[DFT-PBEsol] Pd2InAl2 in C2/m: calculated band gap = 0.00 eV
[DFT-PBEsol] NbTa2W3 in P4/mmm: resistivity at 300 K = 5.4 μΩ cm
[DFT-r2SCAN] TaHfWMo in F-43m, on the lattice of TaNbWMo: density of states within about 0.2 eV of the Fermi level = 1.058 states/eV per atom, mean Fermi velocity = 5.919 10⁵ m/s
[DFT-HSE06] Sn2Ge3Se6 in C2: energy of formation = -0.24 eV per atom
[PET-OMat-S+D3(BJ) (machine-learned potential)] SnZnSe2 in R3m (remark: without LO-TO splitting): top optical phonon = 238 cm⁻¹
[HSE06+D3(BJ)] phosphorus mononitride in P1: calculated band gap = 2.65 eV
[PET-MAD-S 1.6+D3(BJ) (machine-learned potential)] Cs2PdC2 in P-3m1: volume = 28.7 Å³ per atom [measured: volume 29.02 Å³/atom (diffraction)]
[DFT-PBEsol] SrPb2SiCl2 in C2/m (remark: doubtful: it relaxed to a cell whose proportions differ from the given one's by over 8%): volume = 30.4 Å³ per atom
[PET-MAD-S 1.6 (machine-learned potential)] strontium hexafluoroplumbate(IV) in Fm-3m: bulk modulus = 49 GPa
[AM05] FeNi3B2 in Fmm2 (remark: not the ground state): net moment = 0.36 μB per atom
[r²SCAN+SOC] trimanganese silicide in P4/mmm: density of states within about 0.4 eV of the Fermi level = 0.817 states/eV per atom, largest orbital moment on one atom, in size = 0.010 μB
[SCAN+rVV10] rhombohedral perovskite lanthanum orthochromite (remark: not the ground state): net moment = 0.60 μB per atom
[PBEsol+SOC] AgAl7 in Fm-3m: density of states within about 0.2 eV of the Fermi level = 0.304 states/eV per atom
[AM05] ordered Ge0.75Si0.25 in R3m, +2% biaxial strain in the (0001) plane, other dimensions held: energy relative to the unstrained cell = 9.913 meV/atom, mean in-plane stress, positive in tension = 3.387 GPa
[PET-OMAD-S (machine-learned potential)] CaAuAs in P6_3mc: energy of formation = -0.88 eV per atom
[DFT-HSE06] CSi3 in P3m1: calculated band gap = 0.00 eV
[DFT-r2SCAN] Ba3Lu2Se6 in I4/mmm: volume = 33.1 Å³ per atom
[DFT-r2SCAN] Pd4CuIn3 in P4/mmm: volume = 16.3 Å³ per atom
[PET-OMat-S (machine-learned potential)] CoSnSb in F-43m: lowest optical phonon at the zone centre (negative if imaginary) = 144.2 cm⁻¹
[PET-OMat-S (machine-learned potential)] Cd2Rh2Ge in C2/m: volume = 18.3 Å³ per atom
[LAK] rutile hafnium(IV) oxide, +1% biaxial strain in the (001) plane: energy relative to the unstrained cell = 2.458 meV/atom, mean in-plane stress, positive in tension = 3.877 GPa
[revTPSS] Lu2ZrIn in P4/mmm: density of states within about 0.2 eV of the Fermi level = 0.919 states/eV per atom, mean Fermi velocity = 3.413 10⁵ m/s
[DFT-r2SCAN] Cd4ZnSeTe4 in R3m: calculated band gap = 0.88 eV
[DFT-HSE06] Ca3AuAl3Si2 in P-62m, on the lattice of Ca3NiAl3Si2: calculated band gap = 0.00 eV